First-principles data

Formula & Symmetry & Case & Theory & Theoretical minimum direct band gap [eV] & measured \\
\hline
AgCNSe & Pnnm & - & HSE06 & 3.012 & - \\
Li2O & P42/mnm & -1.2% biaxial strain in the (110) plane & r2SCAN & 4.185 & - \\
NaPZn & P4/nmm & - & PBEsol+D3(BJ) & 0.823 & - \\
CdMgS4Zn2 & P-42m & +2% biaxial strain in the (001) plane & PBEsol & 1.878 & - \\
InO4V & Cmcm & +2.25% shear strain between [010] and [001] & SOGGA11-X & 7.028 & - \\
RbRhSe2 & R-3m & - & PBEsol & 0.891 & - \\
Al2S3 & Pbcn & - & evGW0@r2SCAN & 4.209 & Al2S3 (α, P61): band gap 4.1 eV (300 K) \\
BeO & P42/mnm & - & MN15 & 10.75 & BeO (wurtzite, P63mc): band gap 10.6 eV \\
Al2CdCl8Zn & P1 & - & DD-r2SCANH & 5.850 & - \\
Pb5SSe2Te2 & R-3m & - & GW (G₀W₀@r2SCAN) & 0.829 & - \\
Ba2S3Sr & P-3m1 & - & DD-RSH-CAM & 4.111 & - \\
F6HfSr & Fm-3m & - & HSE06 & 9.282 & - \\